First-principles data

## SnZn₇S₇Se (P3m1, no. 156)
HSE06 results
calculated Eg (direct): 1.388 eV
median photon energy of the optical transitions: 6.417 eV

## Sr₂PbH₈ (C2/m, no. 12)
HSE06 results
calculated Eg (direct): 2.450 eV

## Al₇PSb₆ (I4̄m2, no. 119)
r²SCANh results
calculated Eg (direct): 1.621 eV

## C₁₀H₁₀O₄Te₂ (P1̄, no. 2)
r²SCAN+rVV10 results
calculated Eg (direct): 2.988 eV

## HfSn₄S₄Se₆ (P3m1, no. 156), (0001)-plane biaxial strain: -1%
HSE06+D3(BJ) results
calculated Eg (direct): 1.614 eV
median photon energy of the optical transitions: 5.559 eV

## rhombohedral S (R-3), at 1.5 GPa
HSE06+D3 results
calculated Eg (direct): 3.230 eV

## Zr₄Rh₄SbAs₃ (P4̄3m, no. 215), uniaxial strain ∥ [001]: -2.25%
PBEsol results
calculated Eg (direct): 1.253 eV

## beta-Ge3N4 (P63/m), +3% biaxial strain in the (11-20) plane, other dimensions held
HSE06 results
calculated Eg (direct): 3.169 eV
hole conductivity effective mass (directional harmonic mean): 1.520 m_0
strain energy: 30.74 meV/atom
mean in-plane stress σ∥ (positive = tensile): 12.90 GPa

## CH₃Br (P2₁/c, no. 14), with the lattice vectors of CH₃Cl
HSE06+D3(BJ) results
calculated Eg (direct): 5.878 eV
hole conductivity effective mass (directional harmonic mean): 2.473 m_0

## Ba₂SnO₂Se₂ (P2₁/m, no. 11)
PBEsol results
calculated Eg (direct): 1.418 eV

## C₄H₄N₂O₃ (P1̄, no. 2), under 3 GPa pressure
r²SCAN+D3(BJ) results
calculated Eg (direct): 2.804 eV

## Li₄HF₃ (Pm3̄m, no. 221), uniaxial strain ∥ [111]: +0.75%
TPSSh results
calculated Eg (direct): 8.298 eV

## Be₆CdHgTe₈ (F4̄3m, no. 216)
TPSSh results
calculated Eg (direct): 1.764 eV
median photon energy of the optical transitions: 5.529 eV

## ScTaO₄ (scandium orthotantalate) (Cmmm, no. 65), uniaxial strain ∥ [010]: +2%
PBEsol results
calculated Eg (direct): 2.571 eV

## AgTaO₃ (silver tantalate) (C2/m, no. 12)
M08-SO results
calculated Eg (direct): 6.505 eV

## NaAgBaFeV₂O₈ (P3m1, no. 156), biaxially strained by +2% in the (0001) plane, cell otherwise fixed
LAK results
remark: doubtful: a missing or small moment may come from starting with too little spin, or none
calculated Eg (direct): 1.871 eV

## Kr (krypton) (Fm3̄m, no. 225), under 2 GPa pressure
M08-SO results
calculated Eg (direct): 10.55 eV
experimental value: Kr (solid, Fm-3m) at ambient pressure: band gap 11.62 eV (4.2 K, exciton absorption series limit)

## Cd₂BiSbO₆ (R3̄, no. 148)
MS2 results
calculated Eg (direct): 2.806 eV

## Ca₂C (Fm3̄m, no. 225)
vdW-DF-cx results
calculated Eg (direct): 0.251 eV

## brannerite-type zinc metavanadate (C2/m, no. 12), (010)-plane biaxial strain: +3%
HSE06 results
calculated Eg (direct): 3.821 eV
experimental value: unstrained ZnV2O6 (C2/m): smallest direct gap 2.6 eV (powder, diffuse reflectance)

## CH₂Br₂ (C2/c, no. 15)
GW (G0W0@HSE06) results
calculated Eg (direct): 7.616 eV

## La₃CuO₆ (P2/m, no. 10)
GW (G0W0@r²SCAN) results
calculated Eg (direct): 2.703 eV

## Tl₃AsS₃ (R3m, no. 160)
PBEsol results
calculated Eg (direct): 0.718 eV

## GaIn3AlN5 (R3m), -2.25% uniaxial strain along [11-20]
HSE06 results
calculated Eg (direct): 1.072 eV
strain energy: 4.426 meV/atom
uniaxial stress σ (positive in tension): -4.690 GPa

## delafossite ScCuO2 (R-3m), +4.5% biaxial strain in the (11-20) plane
DD-PBE0 results
calculated Eg (direct): 3.712 eV
experimental value: unstrained ScCuO2 (3-layer polytype, R-3m): optical gap 3.88 eV (powder, UV-vis absorption spectra)

## C₁₀H₁₀O₄Se₂ (P1̄, no. 2)
TPSSh results
calculated Eg (direct): 3.836 eV

## Ir₂Sn₂SeS (Pc, no. 7), (010)-plane biaxial strain: +2.4%
SCAN+rVV10 results
calculated Eg (direct): 0.822 eV

## Cu₂BiInSe₄ (I4̄2m, no. 121)
PBE0 results
calculated Eg (direct): 2.246 eV
median photon energy of the optical transitions: 4.893 eV

## C₆H₈N₂O₂ (P2₁/c, no. 14), under 8 GPa pressure
DD-RSH-CAM results
calculated Eg (direct): 4.209 eV

## Rb2CuAuCl2Br4 (I4/mmm), at 1 GPa
HSE06 results
calculated Eg (direct): 1.052 eV

## HfZr₂S₆ (P3̄1m, no. 162)
r²SCAN+D3(BJ) results
calculated Eg (direct): 1.871 eV

## ScAlN2 (R-3m)
HSE06 results
calculated Eg (direct): 3.881 eV